First-principles data

PET-MAD-S 1.6 (machine-learned potential) run on Ca3PCl3 (Pm-3m) finished: B0 = 41 GPa
DFT (PBEsol) run on hexagonal NbB2, uniaxial strain ε = -0.5% along [0001] finished: average transverse strain = 0.134 %
DFT (PBEsol) run on Ga2AlN3 (I-4m2), on the lattice of In2AlN3 finished: CBM effective mass = 0.11 mₑ
PW91 run on cubic RbW (Pm-3m) (remark: doubtful: the cell and its end members may not have kept one structure) finished: mixing energy relative to Rb and W in the Im-3m structure = 3471 meV atom⁻¹
DFT (PBEsol) run on hexagonal LuB2 (P6/mmm), at the lattice parameters of MgB2 finished: phonon-limited in-plane resistivity ρab at 300 K = 6.310 μΩ-cm, c-axis resistivity due to electron-phonon scattering at 300 K = 7.962 μΩ-cm, λep = 0.326, electron mean free path (EMFP) at 300 K = 14.85 nm
DFT (PBE) run on hexagonal WGe (P-6m2) finished: mean atomic volume = 16.1 Å3/atom
DFT-LDA run on cubic Ba2AlTaO6 (Fm-3m) (remark: doubtful) finished: directionally averaged hole effective mass (harmonic mean) = 1.121 mₑ
CHGNet 0.3.0 (machine-learned potential) run on CsCl-type LaZn (Pm-3m) finished: mean atomic volume = 26.5 Å3/atom [lab value: volume 26.37 Å³/atom (diffraction)]
PET-MAD-S 1.6 (machine-learned potential) run on rhombohedral NaLiCo2O4 (R-3m), superlattice, 1/1 stacking finished: B0 = 149 GPa
DFT (PBE) run on AgCuSn (R3m) finished: formation energy per atom = 0.16 eV/atom
HSE06@PBE run on BeSO4 (I-4) finished: computed E_gap = 9.02 eV
DFT (PBEsol) run on rhombohedral GeTe, (0001) plane strained biaxially by +1.2% finished: transverse acoustic velocity vT in polycrystalline form = 2.145 km s⁻¹, θD from elastic constants = 236.9 K [lab value: unstrained GeTe (R3m): transverse speed of sound 1.8 km/s (polycrystal, resonant ultrasound spectroscopy); unstrained GeTe (trigonal, distorted NaCl, R3m): Debye temperature 205 K (calorimetric, 3-D Debye fit to heat capacity, 50 K to room temperature)]